Calculated properties

## Ba5BiAsO2 (space group No. 8)
SevenNet-0+D3(BJ) (machine-learned potential) results
bulk modulus: 30 GPa

## Cu2AlBSe4 (space group No. 40)
PET-OMat-S (machine-learned potential) results
shear modulus (Hill average): 31.40 GPa
Young's modulus (Hill average): 81.97 GPa
Poisson's ratio (Hill average): 0.305
longitudinal speed of sound in a polycrystal: 4.710 km/s
transverse speed of sound in a polycrystal: 2.494 km/s
elastic Debye temperature: 307.0 K

## Ga4AlPN6 (space group No. 146), fixed Ga4AlBN6 cell
r2SCAN results
mean distance to the nearest neighbour: 1.772 Å
mean distance from the P site to its 4 nearest neighbours: 1.613 Å

## ZrCuGe (space group No. 139)
PBEsol results
volume: 16.0 Å³/atom

## CoNi2Cd (space group No. 123)
PBEsol+SOC results
density of states within about 0.2 eV of the Fermi level: 0.980 states/eV per atom
largest spin moment on one atom: 1.769 μB
largest orbital moment on one atom, in size: 0.083 μB

## In4AlN3P2 (space group No. 8)
PET-OMAD-S (machine-learned potential) results
remark: without LO-TO splitting
top optical phonon: 648 cm-1

## Mg4IrPtAl2 (space group No. 187), external pressure of 6 GPa
LAK results
density of states within about 0.2 eV of the Fermi level: 0.427 states/eV per atom

## SbInO3 (space group No. 62)
PBEsol+D3 results
volume: 13.3 Å³/atom

## CaMoO4 (space group I41/a), at 16 GPa
HSE06 results
calculated band gap: 4.98 eV
experiment: CaMoO4 (I41/a) at ambient pressure: band gap 4.76 eV (single crystal, optical absorption edge)

## Cd3S2Te (space group No. 8)
GW (G₀W₀@PBEsol) results
calculated smallest direct gap: 1.044 eV

## CaO6I2 (space group No. 15)
HSE06 results
calculated band gap: 4.72 eV

## Hg4Zn4Se7Te (space group No. 156)
Stillinger-Weber (force field) results
bulk modulus: 59 GPa

## Ni5PbGe (space group P4/mmm)
PBEsol results
density: 10.41 g/cm³
mean distance to the nearest neighbour: 2.417 Å
lattice constant a: 3.762 Å
lattice constant c: 6.463 Å
mean distance from the Ni site to its first shell of neighbours: 2.522 Å

## TiCo2Si6 (space group No. 164)
PBEsol+DMFT results
largest lasting moment of a d shell in the paramagnet: 0.106 μB
largest instantaneous moment of a d shell: 1.629 μB
mass enhancement of the quasiparticles: 1.118

## Fe7InN2 (space group No. 225), (001) in-plane biaxial strain of +1.5%
PET-OMat-S (machine-learned potential) results
volume: 11.5 Å³/atom

## Cu2In (space group I4/mmm)
r2SCAN results
energy of formation: 0.03 eV/atom
experiment: Cu2In (η, P63/mmc): formation enthalpy -24 kJ/mol

## beta-BeO, (100) in-plane biaxial strain of +2%
HSE06 results
calculated smallest direct gap: 8.897 eV
hole mass (harmonic mean over directions): 2.132 m_e
median energy of the optical transitions: 16.21 eV
energy relative to the unstrained cell: 7.454 meV/atom
mean in-plane stress, positive in tension: 8.547 GPa
experiment: unstrained BeO (P63mc): band gap 10.4 eV

## ScSnN2 (space group P4/mmm)
PBEsol results
density of states within about 0.2 eV of the Fermi level: 0.299 states/eV per atom
mean Fermi velocity: 7.352 10⁵ m/s
shear modulus (Hill average): 85.14 GPa
Young's modulus (Hill average): 218.2 GPa
elastic constant C11: 328.9 GPa
elastic constant C12: 91.19 GPa

## MgCdHgTe3 (space group C2221)
PBEsol+D3(BJ) results
mean electron mass: 0.08 m_e

## Ni2Cu2InBi (space group P-6m2)
r2SCAN results
energy of formation: 0.15 eV/atom

## Cd5SeTe4 (space group No. 82), shear strain of +6.75% between the [110] and [001] directions
r2SCAN results
mean electron mass: 0.09 m_e

## FeRhPdMn (space group No. 119)
PET-OMat-S (machine-learned potential) results
remark: doubtful: it relaxed to a cell whose proportions differ from the given one's by over 8%
shear modulus (Hill average): 43.08 GPa
Young's modulus (Hill average): 117.5 GPa
elastic constant C11: 209.0 GPa
elastic constant C12: 73.79 GPa
elastic constant C13: 145.6 GPa
elastic constant C33: 168.7 GPa

## Ga2Al4N3As3 (space group No. 156)
PBEsol results
energy of formation: -0.40 eV/atom

## La2YBiTe2 (space group No. 44), [001] axis strained uniaxially by -1.2%
TM results
density of states within about 0.2 eV of the Fermi level: 0.550 states/eV per atom